Simulation summary

compound & symmetry & case & method & volume [Å³/atom] & expt. \\
\hline
HgZnSe2 & R3m & +2.4% biaxial strain in the (11-20) plane & Stillinger-Weber (force field) & 26 & - \\
K$_{5}$AuO$_{2}$I$_{2}$ & No. 55 & under 4 GPa & DFT-PBEsol & 24 & K5AuO2I2 (Pbam) at ambient pressure: volume 27.84 Å³/atom (diffraction) \\
Zr$_{3}$RuN$_{4}$ & No. 187 & - & DFT-PBE & 12 & - \\
Na$_{5}$VO$_{4}$ & No. 59 & - & PBE+U & 15 & - \\
Mg$_{2}$CdZnSe$_{4}$ & No. 156 & - & DFT-PBEsol & 26 & - \\
antifluorite dipotassium selenide & No. 225 & - & DFT-r2SCAN & 38 & volume 37.69 Å³/atom (diffraction) \\
SiC & P3m1 & +2% uniaxial strain along [0001] & EDIP (force field) & 11 & unstrained SiC (R3m): volume 10.33 Å³/atom (diffraction) \\
Hf8O13 & R-3 & -1.6% biaxial strain in the (10-10) plane & DFT-PBE & 14 & - \\
PbZrN$_{2}$ & No. 156 & under 1.5 GPa & PET-OMAD-S+D3(BJ) (machine-learned potential) & 18 & - \\
L10 AuCu & - & +1% (001) biaxial strain & EAM (force field) & 14 & unstrained AuCu (P4/mmm): volume 14.39 Å³/atom (diffraction) \\
WMoS3Se & Cm & +1.5% biaxial strain in the (100) plane & r2SCAN+D3(BJ) & 19 & - \\
PbBiFeTiO$_{6}$ & No. 44 & -0.5% (100) biaxial strain & DFT-PBEsol & 13 & - \\
Mo$_{3}$WS$_{8}$ & No. 44 & - & r2SCAN+D3(BJ) & 18 & - \\
In$_{3}$Al$_{4}$P$_{5}$As$_{2}$ & No. 8 & - & DFT-PBE & 24 & - \\
B1 silver monobromide & - & - & LAK & 26 & volume 24.04 Å³/atom (diffraction) \\
Ba$_{2}$LaAg$_{3}$O$_{6}$ & No. 123 & +1.5% (110) biaxial strain & DFT-PBEsol & 18 & - \\
Co$_{2}$PtNi & No. 123 & - & EAM (force field) & 12 & - \\
TaWO$_{5}$ & No. 38 & +1.5% (100) biaxial strain & PET-OMAD-S (machine-learned potential) & 14 & - \\
HgZnS$_{2}$ & No. 156 & -0.8% [0001] uniaxial strain & PET-MAD-S 1.6 (machine-learned potential) & 23 & - \\
RhCuAl & No. 156 & under 9 GPa & DFT-PBEsol & 13 & - \\
CsAu & Pm-3m & - & DFT-PBEsol & 36 & volume 38.60 Å³/atom (293 K, diffraction) \\
CoAg & No. 65 & - & EAM (force field) & 14 & - \\
Au$_{5}$Cu & No. 155 & - & PW91 & 17 & - \\
hexagonal close-packed elemental ruthenium & - & - & DFT (LDA) & 13 & volume 13.55 Å³/atom (diffraction) \\